First-principles data

Formula	Space group	Case	Theory	Remark	Result	experiment
Cs4PbCl6	R-3c	-	r2SCAN+rVV10 (on a learned potential's structures, which DFT didn't relax again where its forces were small, with any size correction from that potential's own relaxations)	-	activation barrier for chlorine vacancy migration in three dimensions 0.54 eV	-
RbBF₄ (rubidium tetrafluoroborate)	F4̄3m, no. 216	-	DFT (r2SCAN)	-	theoretical density 2.88 g/cm3; crystal binding energy relative to isolated atoms 4.96 eV/atom	-
GaVO₄ (gallium vanadate)	Cmcm, no. 63	-	hybrid DFT (HSE06)	-	calculated VBM–CBM gap 4.78 eV	-
GaAs grown at 700 °C (anion share 0.5) with Mg at a doping level of 10^17.55 cm⁻³	-	-	HSE (33% exact exchange) with charged-cell correction	-	acceptor ionization energy 0.0209 eV	-
Pd₆EuLa	P4/mmm, no. 123	-	DFT (r2SCAN)	the magnetic order is undecided	maximum on-site magnetic moment 6.51 μ_B; μ0M 0.00 T; absolute DOS spin polarization at EF 0.0 %; E(lowest non-FM order) − E(FM) -3 meV per magnetic atom	-
CaGa₂O₄ (calcium gallate)	P2₁/m, no. 11	-	DFT (r2SCAN)	-	calculated direct band gap 4.19 eV	-
2H-molybdenum disulphide	-	-	r2SCAN+D4	-	net magnetization 0.00 μB/atom	-
type-A epitaxial NiSi₂ on 2.5 × 10²⁰ cm⁻³ doped Si with 1/3 indium occupancy in plane 2	-	-	PBEsol interface lineup with HSE06 bulk band edges including spin-orbit coupling	-	ΦBn 0.816 eV	-
Al₂CaSi₂(0001) surface	P3̄m1, no. 164	-	DFT-PBE	-	γ_surf 0.82 J m⁻²	-
WSe₂ grown at 1100 °C (anion share 0.85) with Nb at a doping level of 10^20.46 cm⁻³	-	-	r2SCAN	an upper limit	log₁₀ of the charge carried by compensating defects in e per cm³ 12	-
CsSmS2	R-3m	interstitial H	the study of a defect (r2SCAN+rVV10, against HSE06's band edges)	-	ΔEf of the defect at midgap under optimal growth conditions for its formation 1.32 eV	-
alpha-germanium selenide	Pnma, no. 62	-	hybrid DFT (HSE06)	-	calculated VBM–CBM gap 0.37 eV	band gap 1.0 eV (single crystal, optical absorption)
TiTe₂ (titanium ditelluride)	P6₃mc, no. 186	-	r2SCAN+D4	-	E_f -0.83 eV/atom	TiTe2 (P-3m1): formation enthalpy -50.9 kcal/mol
Ca2ScNbO6	P21/c	neutral O vacancy	DFT (r2SCAN)	-	change in net magnetic moment per vacancy 0.00 μ_B	-
PbBe₂Pt₃	P6/mmm, no. 191	-	DFT-PBE	-	mean atomic volume 15.7 Å³ per atom	-
CuI grown at 100 °C (anion share 0.8) with Li at a doping level of 10^17.9 cm⁻³	-	-	HSE (33% exact exchange) defect energies in mass action	an upper limit	log₁₀ of the charge carried by compensating defects in e per cm³ 12	-